{"formula": "ilmenite-type LiNbO3", "sg": "R-3, #148", "case": "(0001) surface plane, slab thickness = 9.4 Å", "xc": "DFT (PBEsol)", "CBM depth below vacuum [eV]": 2.7, "experiment": "LiNbO3 (R3c): electron affinity = 1.5 eV"}
{"formula": "beta-N4Sn3", "case": "(0001) surface plane, slab thickness = 3.5 Å", "xc": "PBE+D3(BJ)", "CBM depth below vacuum [eV]": 4.7}
{"formula": "MoS2", "case": "2D sheet", "xc": "WC", "CBM depth below vacuum [eV]": 4.4}
{"formula": "monoclinic Cl2O2PbSn", "sg": "Pc, #7", "case": "2D sheet, 1-layer", "xc": "optB88-vdW", "CBM depth below vacuum [eV]": 5.1}
{"formula": "monoclinic Al2GaLi3O6", "sg": "C2/m, #12", "case": "(010) surface plane, slab thickness = 4.3 Å", "xc": "vdW-DF-C09", "CBM depth below vacuum [eV]": 3.1}
{"formula": "1T-Se2Sn", "sg": "P-3m1, #164", "case": "2D sheet, 4-layer stack", "xc": "MS2", "CBM depth below vacuum [eV]": 5.2, "experiment": "Se2Sn (P-3m1): electron affinity = 5.18 eV (n-type)"}
{"formula": "ZrPt3SeS7", "case": "sheet", "xc": "r2SCAN meta-GGA", "remark": "doubtful", "CBM depth below vacuum [eV]": 5.3}
{"formula": "Bi3SbTe6", "case": "neutral Te vacancy (VTe) (site 4 of 6) in a sheet, 20 atoms/cell", "xc": "DFT (PBE)", "CBM depth below vacuum [eV]": 4.4}
{"formula": "LiMgN", "sg": "Pnma", "case": "(001) surface, 10.0 Å film", "xc": "DFT (PBEsol)", "CBM depth below vacuum [eV]": 2.5}
{"formula": "orthorhombic GeS", "case": "2D sheet, 3-layer stack", "xc": "optB86b-vdW", "CBM depth below vacuum [eV]": 3.6, "experiment": "GeS (Pnma): electron affinity = 4.11 eV (photoemission ionisation energy minus band gap)"}
{"formula": "triclinic ordered Al0.25In0.75Se", "sg": "P1, #1", "case": "2D sheet, 2-layer stack", "xc": "PBE0@PBE", "remark": "doubtful", "CBM depth below vacuum [eV]": 3.3}
{"formula": "tetragonal ordered AlP0.4As0.6", "sg": "I-4m2, #119", "case": "(100) surface plane, slab thickness = 4.0 Å", "xc": "HSE06 hybrid DFT", "CBM depth below vacuum [eV]": 3.4}
{"formula": "monoclinic S4SnZr", "sg": "C2/m, #12", "case": "2D sheet, 2-layer stack", "xc": "rev-vdW-DF2", "CBM depth below vacuum [eV]": 6.5}
{"formula": "MgCdZn3S5", "sg": "R3m", "case": "(11-20) surface, 3.8 Å film", "xc": "r2SCAN meta-GGA", "CBM depth below vacuum [eV]": 3.2}
{"formula": "monoclinic ordered Sb2S1.5Te1.5", "sg": "Cm, #8", "case": "2D sheet, 3-layer stack", "xc": "r²SCAN+D4", "remark": "doubtful", "CBM depth below vacuum [eV]": 5.6}
{"formula": "Ga4AlP5", "sg": "I-4", "case": "(100) surface, 13.1 Å film", "xc": "PBE+D3", "CBM depth below vacuum [eV]": 3.3}
{"formula": "In2AlSb2As", "sg": "P3m1", "case": "(11-20) surface, 11.1 Å film", "xc": "PBE+D3(BJ)", "CBM depth below vacuum [eV]": 4.0}
{"formula": "GaP", "case": "slab model of the (110) surface, roughly 8 Å in thickness, outermost P sites occupied by As", "xc": "vdW-DF-C09", "CBM depth below vacuum [eV]": 4.0}
{"formula": "NaSnP", "sg": "P63mc", "case": "(11-20) surface, 3.9 Å film", "xc": "r2SCAN meta-GGA", "CBM depth below vacuum [eV]": 3.0}
{"formula": "trigonal HPSr2", "sg": "P3m1, #156", "case": "(11-20) surface plane, slab thickness = 4.4 Å", "xc": "HSE06 hybrid DFT", "CBM depth below vacuum [eV]": 1.5}
{"formula": "As2O3", "sg": "Fdd2", "case": "sheet, 2 layers", "xc": "r²SCAN+rVV10", "CBM depth below vacuum [eV]": 2.1}
{"formula": "N-phase NaNbO3", "case": "(11-20) surface plane, slab thickness = 11.0 Å", "xc": "PBE0@PBE", "CBM depth below vacuum [eV]": 2.9}
{"formula": "monoclinic InS2Se2Ta", "sg": "Pm, #6", "case": "2D sheet, 1-layer", "xc": "HSE06 hybrid DFT", "remark": "doubtful", "CBM depth below vacuum [eV]": 5.2}
{"formula": "Bi2Se3", "case": "2D sheet, in-plane strain εxx = εyy = +1%", "xc": "DFT (PBE)", "CBM depth below vacuum [eV]": 5.2}
{"formula": "ZrO2", "sg": "P42/nmc", "case": "(100) surface, 3.6 Å film", "xc": "DFT (PBEsol)", "CBM depth below vacuum [eV]": 2.6, "experiment": "ZrO2 (phase not stated): electron affinity = 2.4 eV"}
{"formula": "orthorhombic N2OTi2", "sg": "Cmc21, #36", "case": "(010) surface plane, slab thickness = 6.0 Å", "xc": "DFT (PBEsol)", "CBM depth below vacuum [eV]": 2.7}
{"formula": "tetragonal Br2Na4O", "sg": "I4/mmm, #139", "case": "(001) surface plane, slab thickness = 7.3 Å", "xc": "DFT-LDA", "CBM depth below vacuum [eV]": 2.3}
{"formula": "InGaP2", "sg": "P3m1", "case": "(11-20) surface, 8.1 Å film", "xc": "revPBE", "CBM depth below vacuum [eV]": 3.6}
{"formula": "RbLuSe2", "sg": "R-3m", "case": "(11-20) surface, 4.2 Å film", "xc": "DFT (PBE)", "CBM depth below vacuum [eV]": 2.5}
{"formula": "monoclinic ordered In0.5Ga0.5N", "sg": "Cm, #8", "case": "(010) surface plane, slab thickness = 8.4 Å", "xc": "DFT (PBEsol)", "CBM depth below vacuum [eV]": 4.7}
{"formula": "tetragonal ordered Sr0.5Ca0.5F2", "sg": "P4/mmm, #123", "case": "(101) surface plane, slab thickness = 9.7 Å", "xc": "PBE+D3(BJ)", "CBM depth below vacuum [eV]": 1.2}
{"formula": "monoclinic AlBN2", "sg": "Cm, #8", "case": "(010) surface plane, slab thickness = 6.8 Å", "xc": "DFT (PBE)", "CBM depth below vacuum [eV]": 2.8}